half-Heusler HfCoBi | r2SCAN meta-GGA | average volume per atom 19.4 Å³ per atom
Al1 B1 F6 in Fm-3m, no. 225 | DFT (PBE) | G 68 GPa | Young's modulus 176 GPa
Li1 Mo1 O6 V1 in Cc, no. 9 | DFT (PBE) | average volume per atom 40.6 Å³ per atom
Ca1 O6 Sr2 U1 in P2₁/c, no. 14 | HSE06 hybrid DFT | theoretical electronic band gap 4.14 eV
GdAlC in Cmcm | r2SCAN meta-GGA | average volume per atom 16.7 Å³ per atom
Fe2PdO6 in P312 | r²SCAN+U | magnetic moment per atom 0.00 μ_B/atom
LiCuP2O6 in C2/c | HSE06 hybrid DFT | E_f -2.02 eV atom⁻¹
B2 Ru5 Ta3 in P4/mbm, no. 127 | r2SCAN meta-GGA | mass density 13.45 g/cc | E_hull (compound itself excluded from the hull) -57 meV/atom | crystal binding energy relative to isolated atoms 7.36 eV atom⁻¹ | DOS at the Fermi level 0.12 per eV per atom
Mg3 Sn1 Te4 in P-3m1, no. 164 | r2SCAN meta-GGA | mass density 5.18 g/cc | E_hull (compound itself excluded from the hull) 76 meV/atom | crystal binding energy relative to isolated atoms 2.97 eV atom⁻¹
Ba1 C2 Cd1 O6 in R-3c, no. 167 | r2SCAN meta-GGA | magnetic moment per atom 0.00 μ_B/atom
C1 Fe3 Ta3 in Fd-3m, no. 227 | r2SCAN meta-GGA | E_f -0.32 eV atom⁻¹
Cs1 Mn2 P2 in I4/mmm, no. 139 | r²SCAN+rVV10 | G 25.3 GPa | Young's modulus 61 GPa
BaLaTi2O6 in Fm-3m | DFT (PBE) | mass density 6.14 g/cc | E_hull (compound itself excluded from the hull) 9 meV/atom | crystal binding energy relative to isolated atoms 6.70 eV atom⁻¹ | DOS at the Fermi level 0.28 per eV per atom
As1 Ca6 Sn2 in P-62m, no. 189 | r2SCAN meta-GGA | average volume per atom 30.4 Å³ per atom
α-V₂O₅ | r2SCAN meta-GGA | theoretical electronic band gap 2.20 eV; vs expt.: optical gap = 2.3 eV (orthorhombic layered (Pmmn), single crystal, 300 K, transmission EELS)
Cu2 N4 P1 Ta1 in Pc, no. 7 | HSE06 hybrid DFT | theoretical minimum direct energy gap 2.76 eV
Ba1 F5 Pt1 in P-1, no. 2 | HSE06 hybrid DFT | theoretical electronic band gap 3.24 eV
FeTi2VO7 in P-1 | r²SCAN+U | E_f -2.74 eV atom⁻¹
Ba1 Ge1 O6 Te1 in P312, no. 149 | HSE06 hybrid DFT | theoretical electronic band gap 5.03 eV
ordered LiGe₀.₅Si₀.₅ in I-4, no. 82 | r2SCAN meta-GGA | mass density 2.92 g/cc | E_hull (compound itself excluded from the hull) 38 meV/atom | crystal binding energy relative to isolated atoms 3.17 eV atom⁻¹ | DOS at the Fermi level 0.03 per eV per atom
NiAs-type TiSb | anisotropic Eliashberg theory in PBEsol | superconducting transition temperature from anisotropic Eliashberg theory 0.1 K
Mg1 P2 Zn2 in P-3m1, no. 164 | LAK | mass density 4.07 g/cc | E_hull (compound itself excluded from the hull) 24 meV/atom
Cr5 Fe2 S8 in P-3m1, no. 164 | DFT (PBE) | average volume per atom 15.6 Å³ per atom
KOH·2H₂O in P4mm, no. 99 | DFT (PBEsol) | average volume per atom 9.1 Å³ per atom
Hg1 K1 P1 in P-6m2, no. 187 | HSEsol | magnetic moment per atom 0.00 μ_B/atom
osbornite (TiN) | r2SCAN meta-GGA | G 202 GPa | Young's modulus 495 GPa; vs expt.: shear modulus = 176.2 GPa, Young's modulus = 450 GPa (298 K)
I4 Pd1 Tl2 in P2₁/c, no. 14 | the learned potential PET-MAD, at its own relaxed structure and not DFT's | equilibrium volume predicted by a machine-learned interatomic potential 37.71 Å³ per atom | MLIP formation energy (MLIP-relaxed structures) -0.536 eV atom⁻¹ | formation energy with respect to competing phases, with relaxations and energies from the same ML interatomic potential 32 meV/atom
Li1 Rb1 S2 Zn1 in I-4m2, no. 119 | DFT (PBE) | magnetic moment per atom 0.00 μ_B/atom
In2 Ni1 Sr6 in Immm, no. 71 | r2SCAN meta-GGA | average volume per atom 38.2 Å³ per atom
Ag1 Li1 Se1 in P4/nmm, no. 129 | r2SCAN meta-GGA | E_f -0.76 eV atom⁻¹
Cs2 In3 in I4/mmm, no. 139 | r2SCAN meta-GGA | mass density 4.98 g/cc | E_hull (compound itself excluded from the hull) -16 meV/atom | crystal binding energy relative to isolated atoms 2.02 eV atom⁻¹ | DOS at the Fermi level 0.03 per eV per atom
AlSbBr6 in Cm | r²SCAN+rVV10 | average volume per atom 34.0 Å³ per atom